Calculated properties

- rocksalt LiF, -0.5% uniaxial strain along [001]: MACE-MPA-0 (machine-learned potential) volume 8.6 Å³/atom; vs measured: unstrained LiF (Fm-3m): volume = 8.17 Å³/atom (diffraction)
- PtPdSi2 (space group Pmn2_1), -1.5% uniaxial strain along [100]: DFT-r2SCAN longest distance from Pd to its first shell of neighbours 2.922 Å, mean transverse strain 0.591 %
- ZnSn3O4 (space group P4mm), at 4.5 GPa: r2SCAN+rVV10 calculated smallest direct gap 1.658 eV
- ordered MoS0.25Se1.75 (space group Pm), -1% uniaxial strain along [100]: r2SCAN+D3(BJ) longest distance from Mo to its first shell of neighbours 2.529 Å, mean transverse strain 0.202 %
- Ta2W3 (space group Fmmm), +2.4% biaxial strain in the (010) plane, other dimensions held: PW91 density of states within about 0.2 eV of the Fermi level 0.597 states/eV per atom
- Y3Sc4N7 (space group R3m): DFT (LDA) (remark: doubtful: it includes the strain energy of another functional's geometry) energy of formation -2.40 eV/atom
- rutile-type SiO2: DFT-HSE06 calculated smallest direct gap 7.302 eV; vs measured: optical gap = 8.75 eV (single crystal, 290 K, optical absorption threshold)
- BiCl3, sheet, -1.2% biaxial strain in its plane: HSE06@PBE electron affinity 3.93 eV
- defect chalcopyrite HgAl2Se4 (space group I-4), +3% biaxial strain in the (110) plane: MACE-MPA-0 (machine-learned potential) energy relative to the unstrained cell 11.03 meV/atom, mean in-plane stress, positive in tension 2.142 GPa
- Cd3Mg4O7 (space group Imm2), +1% uniaxial strain along [010]: DFT-r2SCAN hole mass (harmonic mean over directions) 1.526 m_e, energy relative to the unstrained cell 0.379 meV/atom, uniaxial stress, positive in tension 0.954 GPa
- ZrTiSi4 (space group Amm2), -1.2% biaxial strain in the (100) plane: MACE-MPA-0 (machine-learned potential) volume 15.3 Å³/atom
- grattarolaite (Fe3PO7) (space group R3m), -1.2% biaxial strain in the (0001) plane: DFT (LDA) (remark: not the ground state) largest spin moment on one atom 4.161 μB; vs measured: unstrained Fe3PO7 (rhombohedral, non-centrosymmetric, R3m): ordered moment = 4.3 μB (powder, for Fe)
- Al2Ru (space group P-3m1), on the lattice of Al2Cu: PET-OMAD-S (machine-learned potential) (remark: without LO-TO splitting) top optical phonon 355 cm-1
- LaLuTa2S8 (space group Cm), on the lattice of LaScTa2S8: r2SCAN+rVV10 hole mass (harmonic mean over directions) 1.358 m_e
- ordered GaTe0.5Se0.5, sheet, +1% biaxial strain in its plane: PET-OMat-S (machine-learned potential) energy relative to the unstrained cell 1.648 meV/atom, mean in-plane stress, positive in tension 0.752 N/m
- NbRu3Al2 (space group P-3m1): PET-OMat-S (machine-learned potential) bulk modulus 215 GPa